rhombohedral Cd5ZnS2Se4 in R3
functional: Stillinger-Weber (force field)
mean atomic volume: 26 Å^3/atom

RbKPtCl6 in F-43m
functional: SCAN
remark: doubtful: it includes the strain energy of another functional's geometry
mixing enthalpy with respect to Fm-3m K2PtCl6 and Fm-3m Rb2PtCl6: 1.290 meV/atom

tetragonal Si4C in I-4m2
functional: AM05
density of states within about 0.4 eV of the Fermi energy: 0.104 states/eV per atom

tetragonal diiron arsenide (Fe2As) in P4/nmm, (001) facet, 5.8 Å film
functional: DFT (PBEsol)
specific surface energy: 1.0 J m⁻²

rhombohedral CdLi2SiGe2 in R3m, neutral point defect v_{Si}, 24-atom cell, from the pure elements
functional: DFT (PBE)
formation energy: 0.3 eV

In4SbP3 in P-43m
functional: DFT-LDA
remark: doubtful
polycrystalline transverse sound velocity: 2.193 km s⁻¹
Debye temperature from elastic constants: 244.2 K

monoclinic ordered Hf0.5Ti0.5O2(100) slab in C2/m, 18.3 Å film
functional: B3LYP
conduction band minimum below the vacuum level: 2.8 eV

monoclinic NbTiSiGe in Cm, point defect Sc_{Ti}, 1 in 8
functional: r2SCAN meta-GGA
remark: doubtful: it includes the strain energy of another functional's geometry
substitution energy: 0.0 eV

InGaPSb in P3m1, under +2% of biaxial strain in the (0001) plane (on the ordered crystal's own axes)
functional: DFT-LDA
density of states within about 0.4 eV of the Fermi energy: 0.182 states/eV per atom

quartz (silicon(IV) oxide) in P3121, (10-10) facet, 11.6 Å film
functional: r2SCAN meta-GGA
theoretical Eg (direct): 3.224 eV
measured: bulk SiO2 (P42/mnm): optical gap 8.75 eV (single crystal, 290 K, optical absorption threshold)

monoclinic indium pyrosilicate (In2Si2O7) in C2/m, (110) facet, 5.2 Å film
functional: HSE06@PBE
theoretical Eg (direct): 3.983 eV

tetragonal Mn-Fe-Pt-Co compound MnFePtCo in P4mm
functional: DFT (PBE)
total magnetic moment per atom: 2.2 μB/atom

Ga2TeSe in P63mc
functional: HSE06@PBE
theoretical widest gap in the density of states around EF: 1.073 eV
theoretical HOMO-LUMO energy gap ΔEHL: 1.073 eV
measured: GaTe0.5Se0.5 (alloy, monoclinic, C2/m): band gap 1.8 eV (nanostructure, photoluminescence)

orthorhombic Ca-Cu-Al-Sn compound Ca6Cu3Al19Sn2 in Cmm2, middle pair
functional: DFT (PBEsol)
cell parameter a: 5.940 Å
lattice parameter b: 17.86 Å
lattice parameter c: 11.35 Å
shortest Sn–Sn distance: 4.186 Å

orthorhombic platinum zinc sulfide Pt3ZnS6 in Cmmm
functional: r2SCAN meta-GGA
remark: doubtful: it includes the strain energy of another functional's geometry
formation enthalpy: -0.4 eV/atom

Si2CGe in Pmc21, (110) surface, 6.0 Å film
functional: PBE+D3
conduction band minimum below the vacuum level: 4.5 eV

Sn2Si2Ge3C in Cm, (010) surface, 3.9 Å film
functional: DFT (PBE)
theoretical band-gap energy: 0.0 eV

orthorhombic ordered PdSi0.5Ge0.5 in Pmc21
functional: DFT (PBE)
density of states within about 0.4 eV of the Fermi energy: 0.268 states/eV per atom

cubic ordered CdSe0.75S0.25 in P-43m
functional: DFT (PBEsol)
highest zone-center phonon frequency of the computed cell: 256.3 cm^-1
mixing enthalpy with respect to F-43m CdSe and F-43m CdS: 4.231 meV/atom

trigonal indium aluminum phosphide InAl2P3 in P3m1, neutral point defect In_{i}, 24-atom cell
functional: RPBE
theoretical HOMO-LUMO energy gap ΔEHL: 0.000 eV

monoclinic W2NbCN2 in Cm, point defect Ta_{Nb}, 25% Ta
functional: DFT (PBEsol)
density of states within about 0.4 eV of the Fermi energy: 0.278 states/eV per atom

WSSe in P3m1
functional: PBE+D3(BJ)
cell parameter a: 3.213 Å
lattice parameter c: 24.89 Å

orthorhombic ordered W0.5Mo0.5C in Pmm2, neutral point defect C_{i}, 32-atom cell, from the pure elements
functional: PET-OMAD-S (machine-learned potential)
formation energy: 4.7 eV

rock salt strontium monoxide(110) slab, 9.0 Å film
functional: DFT (PBEsol)
remark: doubtful: it includes the strain energy of another functional's geometry
specific surface energy: 1.3 J m⁻²

monoclinic B5N2P2As in Cm, neutral point defect P_{B} (site 3 of 5), 40-atom cell, from the pure elements
functional: PBE+D3(BJ)
remark: doubtful: it includes the strain energy of another functional's geometry
formation energy: 1.6 eV

trigonal Al3PAs2(11-20) slab in P3m1, 4.0 Å film
functional: r2SCAN meta-GGA
theoretical band-gap energy: 2.5 eV

trigonal cobalt nickel silicide Co2NiSi6 in P-3m1, point defect As_{Si} (next to 1 Co and 3 Ni), 16.7% As
functional: r2SCAN meta-GGA
cell parameter a: 3.795 Å
lattice parameter c: 9.487 Å
mean dopant–neighbour distance over the 4 closest atoms: 2.366 Å
change in average atomic volume: 4.347 %

α-PbO2-type germanium(IV) oxide(100) slab, 6.5 Å film
functional: rigid-ion Morse (force field)
specific surface energy: 2.8 J m⁻²

orthorhombic NbTaCS(010) slab in Imm2, 7.9 Å film
functional: MACE-MPA-0 (machine-learned potential)
specific surface energy: 1.6 J m⁻²

Sn3Se2Te in P-3m1, (11-20) surface, 6.5 Å film
functional: PET-OMAD-S (machine-learned potential)
specific surface energy: 0.5 J m⁻²

CaAl2Si2-type Cd2BaAs2
functional: PET-OMat-S (machine-learned potential)
mean atomic volume: 28 Å^3/atom

alpha-TiCl3 in R-3, neutral H interstitial, 32-atom cell
functional: DFT-LDA
density of states within about 0.4 eV of the Fermi energy: 0.560 states/eV per atom
spin polarization near EF: 66.03 %
total spin magnetic moment of the cell: 6.55 Bohr magnetons
largest on-site spin moment: 0.827 Bohr magnetons